When Al3PAs2 [P3m1] (+3% shear strain between [11-20] and [0001]) is calculated with GLLB-SC, the calculated band-gap energy is 2.33 eV. We ran PBE0@PBE on InAlN2 [Pmn21] and found that its calculated band-gap energy is 2.82 eV. Measurements on Al0.5In0.5N (alloy, wurtzite, P63mc) find an optical gap of 2.56 eV (film, sputtered on sapphire, degenerate n-type 10^20-10^21 cm-3, Burstein-Moss shifted). When HfPtS2Se2 [#156] is calculated with HSE06@PBE, the calculated band-gap energy is 0.95 eV. When SiO2 [P6222] is calculated with DFT-HSE06, the calculated band-gap energy is 7.26 eV. Experiment gives SiO2 (amorphous) a band gap of 9.1 eV. We ran HSE06@PBE on Ga2TeSe [R3m] (-1.5% biaxial strain in the (0001) plane) (remark: doubtful: the step to a band edge, which was taken from another method's bands, may not hold here) and found that its calculated band-gap energy is 0.98 eV. Measurements on GaTe0.5Se0.5 (alloy, monoclinic, C2/m) find a band gap of 1.8 eV (nanostructure, photoluminescence). When TaGaF5 [#71] is calculated with PBE+D3(BJ), the calculated band-gap energy is 0.00 eV. We ran DFT-PBEsol on zirconium germanate [#166] and found that its calculated band-gap energy is 1.78 eV. When an isolated sheet of HfSnS4 is calculated with HSEsol, the calculated band-gap energy is 1.06 eV. When La3Ti2AlO9 [#123] (under biaxial strain of +2% in the (100) plane) is calculated with DFT (LDA), the calculated band-gap energy is 0.00 eV. We ran vdW-DF2 on cuprostibite (dicopper antimonide) (-1.5% uniaxial deformation along [110], cell otherwise fixed) and found that its calculated band-gap energy is 0.00 eV. Experimentally, unstrained Cu2Sb (P4/nmm) has a band gap of 0 eV (a metal, no gap). We ran DFT-HSE06 on an isolated sheet of copper(I) chloride and found that its calculated band-gap energy is 3.28 eV. We ran AM05 on Hg3AsBi [#67] (at the lattice parameters of Cd3AsBi) (remark: doubtful: it relaxed to a cell whose proportions differ from the given one's by over 8%) and found that its calculated band-gap energy is 0.00 eV. We ran DFT-HSE06 on ordered Ba0.5Sr0.5TiO3 [#38] (under biaxial strain of +1% in the (010) plane) and found that its calculated band-gap energy is 3.50 eV. When Ba0.5Sr0.5TiO3 (alloy, Pm-3m) is measured, the optical gap is 3.05 eV (film, spin-coated at 5500 rpm on Si, annealed at 850 C, Tauc plot from reflectance). When Pb2SnTiO6 [#99] (under biaxial strain of -3% in the (001) plane) is calculated with DFT-PBEsol, the calculated band-gap energy is 1.93 eV. When ordered AlP0.8Sb0.2 [#82] is calculated with HSE06@PBE, the calculated band-gap energy is 2.05 eV. We ran vdW-DF2 on YPd2Si2 [#139] (at the lattice parameters of YNi2Si2) and found that its calculated band-gap energy is 0.00 eV. In the lab, unstrained YPd2Si2 (I4/mmm) shows a band gap of 0 eV (a metal, no gap).